Calculated properties

crystal; symmetry; system; experiment; functional; remark; result
YCd3; Fm-3m; -; -; DFT-PBE; -; "density of states within about 0.2 eV of the Fermi energy 0.341 states/eV per atom; Fermi-surface average of v_F 8.185 10⁵ m/s; orientationally averaged unscreened plasma frequency 5.168 eV; (ρλ)_avg over directions 15.49 10⁻¹⁶ Ω m²"
ScSbSeTe₂; -; 2D sheet; -; optB88-vdW; doubtful; EA 4.7 eV
ordered Ge₀.₂₅Si₀.₇₅; C2, No. 5; -; -; Tersoff (force field); -; lowest zone-centre optic mode frequency (negative when imaginary) 150.5 cm-1
Pd2Pt3; R-3m; -; -; DFT-PBE; -; "theoretical density 17.16 g/cm3; average distance from each atom to its closest neighbor 2.788 angstrom; a 2.788 angstrom; cell length c 34.41 angstrom; mean Pt-site bond distance (CN = 12) 2.797 angstrom"
TaKS₃; Pm3̄m, No. 221; -; -; revTPSS; -; calculated energy band gap 0.0 eV
NaMoCs₂F₆; Fm3̄m, No. 225; +2.4% biaxial strain in the (111) plane; -; optB86b-vdW; -; largest atomic spin magnetic moment 2.600 μ_B
GeBi₂Sb₂Te₇; P3̄m1, No. 164; -; -; DFT-HSE06; doubtful: the step to a band edge, which was taken from another method's bands, may not hold here; calculated energy band gap 0.5 eV
wurtzite InSb; P63mc; +3.6% uniaxial strain along [11-20]; -; PET-OMat-S (machine-learned potential); -; lowest zone-centre optic mode frequency (negative when imaginary) 32.28 cm-1
anatase titanium dioxide; I4₁/amd, No. 141; +1.5% shear strain between [110] and [001]; unstrained TiO2 (anatase, I41/amd): smallest direct gap 3.5 eV; mBJ; -; calculated lowest direct band-gap energy E_dir 3.534 eV
GeSnO2; P4mm; -; -; rVV10; without LO-TO splitting; highest phonon wavenumber at q = 0 (without LO–TO splitting) 443 cm-1
Hf2Ti3VN6; Cm; -; -; DFT-PBEsol; -; average volume per atom 10 Å³ per atom
OsMg₂H₆; Fm3̄m, No. 225; +1.5% biaxial strain in the (111) plane; unstrained OsMg2H6 (K2PtCl6 type, Fm-3m): a = 6.683 Å (powder, X-ray and neutron diffraction); DFT-PBEsol; -; "a 6.661 angstrom; theoretical density 5.505 g/cm3; average distance from each atom to its closest neighbor 1.839 angstrom; shortest Mg–neighbor distance in the first coordination shell 2.336 angstrom; first-shell Mg bond distance (max.) 2.373 angstrom; relative change in the (111) interplanar spacing -0.820 %"
Ti₂ZnCdO₆; R3, No. 146; -; -; MACE-MPA-0 (machine-learned potential); -; incompressibility 157 GPa
A-type Y2O3; P-3m1; -; Y2O3 (bixbyite, Ia-3): band gap 5.5 eV; DFT-HSE06; -; calculated lowest direct band-gap energy E_dir 6.186 eV
W3MoS8; Imm2; +2.25% biaxial strain in the (010) plane; -; PBE+D3(BJ); -; average electron effective mass 0.54 m_0
zirconium nitride bromide (ZrNBr); -; 2D sheet, +2% biaxial strain in its plane; -; SevenNet-l3i5+D3(BJ) (machine-learned potential); -; lowest zone-centre optic mode frequency (negative when imaginary) 39.44 cm-1